Rb2LaBiTe4 (space group P2/m), with the lattice vectors of Cs2LaBiTe4 by PBEsol → static dielectric constant 23.4
BeMg4Se5 (space group I-4) by PBEsol → static dielectric constant 7.7
Sr3CaS4 (space group P4/mmm) by PBEsol → static dielectric constant 12.4
Sr5MgS6 (space group C2/m) by r2SCAN → static dielectric constant 17.1
Al4S4TeSe (space group Imm2) by r2SCAN → static dielectric constant 6.9
Al2CTe (space group I-42d) by PBEsol (remark: doubtful) → static dielectric constant 14.4
Fr2S3 (space group Cmc21) by r2SCAN → static dielectric constant 7.5
RbMgTlF4 (space group I4mm), on the lattice of KMgTlF4 by PBEsol → static dielectric constant 12.7
Rb2HOBr (space group P21/m), uniaxially strained by -0.5% along [001] by PBEsol → static dielectric constant 6.6
wurtzite-stannite Cu2CdSiS4, uniaxially strained by -0.75% along [010] by PBEsol (remark: doubtful) → static dielectric constant 10.2
Cs2Rb2NaAg3S4 (space group Fmm2) by r2SCAN → static dielectric constant 11.8
AgMg2GaTe4 (space group I-42m) by PBEsol (remark: doubtful) → static dielectric constant 10.2
ScIn2GaN4 (space group C2/m) by PBEsol (remark: doubtful) → static dielectric constant 64.9
InGa2AlP4 (space group P-42m) by r2SCAN → static dielectric constant 11.3
CsHO (space group Cmc21), -3% equibiaxial strain in (001) by r2SCAN+D3(BJ) → static dielectric constant 10.4
GeSiS4 (space group I-4) by PBEsol → static dielectric constant 8.6
TiGeO4 (space group I-4m2), -1.2% equibiaxial strain in (110) by PBEsol → static dielectric constant 17.2
zinc-blende AlP, -1.5% equibiaxial strain in (111) by r2SCAN → static dielectric constant 9.4; vs experiment: unstrained AlP (F-43m): static permittivity 9.8 (compilation)
NaIrS2 (space group P-3m1) by r2SCAN → static dielectric constant 10.5
Fr2CuAgTiSe4 (space group C222) by r2SCAN+D3(BJ)-ATM → static dielectric constant 8.7
YCuSe2 (space group R-3m) by PBEsol+U → static dielectric constant 10.4
CaGeF6 (space group R-3) by PBEsol → static dielectric constant 5.1
Tl2MoO2S2 (space group C2/c) by PBEsol → static dielectric constant 18.7
Si7Ge5P16 (space group P1) by r2SCAN (remark: doubtful) → static dielectric constant 15.3
HfSiO4 (space group I41/amd) by r2SCAN+D3(BJ) → static dielectric constant 11.5; vs experiment: static permittivity 9.71 (powder, LCR meter at 1 MHz)
Na4HgSb2 (space group R-3m) by PBEsol (remark: doubtful) → static dielectric constant 11.5
chalcopyrite CuBSe2 (space group I-42d), +1.5% equibiaxial strain in (001) by r2SCAN → static dielectric constant 10.0
SrThCl6 (space group R-3) by PBEsol → static dielectric constant 7.5
Bi2OSe2 (space group Cmc21) by r2SCAN → static dielectric constant 74.7
Mg5Se2Te3 (space group I-4m2), with the lattice vectors of Mg5S2Te3 by r2SCAN → static dielectric constant 6.9
LiHTe (space group Ama2) by r2SCAN → static dielectric constant 5.4
La4SeS3Cl4 (space group Pm) by PBEsol → static dielectric constant 19.7